With DFT-r2SCAN, we obtain for Rb2PbCd2Se4 (C2/m) a calculated band gap of 1.6 eV.
Calculations on GaPOS3 (P1) with DFT-HSE06 yield a calculated minimum direct band gap of 4.258 eV.
With DFT-r2SCAN, we obtain for SrClI (P4/nmm) a volume per atom of 32 Å³ per atom.
With optB88-vdW, we obtain for TiSnS2Se2 (Pm) (at 6 GPa) a calculated band gap of 0.0 eV.
With PET-MAD-S 1.6 (machine-learned potential), we obtain for zinc-blende ZnSe (+2% biaxial strain in the (110) plane) an average lattice thermal conductivity at 300 K of 18.77 W/(m·K) and a direction-averaged lattice contribution to the thermal conductivity at 300 K with every element isotopically pure of 20.13 W/(m·K). Measurements on unstrained ZnSe (F-43m) find a thermal conductivity of 19 W/(m K) (300 K).
With HSE06+D3(BJ), we obtain for CuSeO3 (P-1) (at 2 GPa) (remark: not the ground state) a maximum local spin moment of 0.754 μB. In the lab, CuSeO3 (monoclinic, P21/c) at ambient pressure shows an ordered moment of 0.73 μB (for Cu, 1.5 K, neutron diffraction).
With rev-vdW-DF2, we obtain for Pd5SnSe2 (I4/mmm) (+3% biaxial strain in the (001) plane) a DOS within ~0.2 eV of EF of 0.523 states/eV per atom.
With DFT-r2SCAN, we obtain for Zn2GeSiP4 (I-4) a frequency of the lowest Γ-point optical mode (negative values denote imaginary frequencies) of 105.5 cm⁻¹, an average lattice thermal conductivity at 300 K of 30.44 W/(m·K), a phonon thermal conductivity κph in the plane normal to c at 300 K of 29.76 W/(m·K), a lattice thermal conductivity in the c direction at 300 K of 31.81 W/(m·K) and a direction-averaged lattice contribution to the thermal conductivity at 300 K with every element isotopically pure of 31.73 W/(m·K).
Calculations on HgCd3Te4 (Amm2) with DD-RSH-CAM yield a calculated band gap of 1.1 eV. Experiment gives Cd0.75Hg0.25Te (alloy, F-43m) an optical gap of 1.03 eV (film, electrodeposited, annealed at 300 C, optical absorption).
Calculations on LaCo2B2 (I4/mmm) (-3% biaxial strain in the (001) plane) with MS2 yield a DOS within ~0.2 eV of EF of 0.464 states/eV per atom.
Calculations on RuCo2Ni2 (R-3m) (+1.6% biaxial strain in the (0001) plane) with SCAN+rVV10 yield a DOS within ~0.2 eV of EF of 1.165 states/eV per atom, a spin polarization near the Fermi level of -42.91 % and a maximum local spin moment of 1.931 μB.
Calculations on In3Al3Sb5As (P3m1) with PET-OMAD-S (machine-learned potential) yield a second-order elastic constant C44 of 19.66 GPa, a Poisson's ratio from the Hill-averaged bulk and shear moduli of 0.291, an empirical-model Hv of 3.443 GPa, a longitudinal wave speed cL in a polycrystal of 3.930 km/s, a polycrystalline shear wave velocity of 2.135 km/s and a Debye temperature from elastic wave velocities of 226.5 K.
With DFT-HSE06, we obtain for BaNb2O6 (C2/m) (-1.6% uniaxial strain along [001]) a calculated minimum direct band gap of 5.174 eV, a strain energy of 1.639 meV per atom and a uniaxial stress (tension positive) of -2.138 GPa. When unstrained BaNb2O6 (C2221) is measured, the band gap is 3.77 eV (powder, diffuse reflectance).
With DFT-r2SCAN, we obtain for Nb4Rh4BiSb3 (P-43m) a volume per atom of 20 Å³ per atom.
Calculations on CaZnO2 (P3_121) with HISS yield a frequency of the lowest Γ-point optical mode (negative values denote imaginary frequencies) of 34.75 cm⁻¹.
With DFT-PBEsol, we obtain for Mg4InGaAs2N8 (Pm) an electron band mass of 0.21 m_0.